Simulation summary

We ran r2SCAN on monoclinic Ta₂NbVO₁₀ in Pm (+2% biaxial (100) strain at constant perpendicular cell length) (remark: doubtful) and found that its mean electron effective mass is 3.10 m_e.
We ran r2SCAN on orthorhombic Ag₂CuIn in Pmn2₁ and found that its volume is 16.9 Å³/atom.
When SnSi3C4 in P3m1 (+2.25% biaxial strain in the (0001) plane, other dimensions held) is calculated with PBE, the static dielectric constant is 11.7.
We ran PBEsol on tetragonal Sn₂Si₃Ge₅ in I-4m2 ((001) plane strained biaxially by +2.4%) and found that its volume is 24.5 Å³/atom.
When tetragonal Sn₂CGe in P-4m2 (P = 3 GPa) is calculated with PET-OMAD-S (machine-learned potential), the volume is 20.9 Å³/atom.
When triclinic Ba₅Co₂Cr₃O₁₄ in P1 is calculated with r2SCAN, the largest spin moment on one atom is 2.660 μB.
When A15 V₃Ge in Pm-3n ((001) plane strained biaxially by -4.5%) is calculated with r2SCAN, the volume is 12.6 Å³/atom. In experiments on unstrained V3Ge (Pm-3n), the volume is 13.55 Å³/atom (diffraction).
We ran PBEsol on orthorhombic Fe₃Ga₃N₄Cl₄ in Imm2 and found that its longest distance from N to its first shell of neighbours is 2.025 Å.
We ran PBE on orthorhombic In₃Sn in Cmmm ((010) plane strained biaxially by +1.5%) (remark: doubtful) and found that its mean Fermi velocity is 9.504 10⁵ m/s.
We ran PBEsol+SOC on MgZnSSe in P3m1 (-0.8% uniaxial strain along [0001]) and found that its calculated band gap is 1.75 eV.
When rhombohedral Li₂TiMoO₆ in R3 is calculated with PBE, the calculated band gap is 3.16 eV.
We ran SevenNet-l3i5 (machine-learned potential) on monoclinic Ag₃In₄Sb in Pm (under +0.75% shear between [100] and [010]) and found that its energy relative to the unstrained cell is 0.042 meV/atom and its shear stress is 0.071 GPa.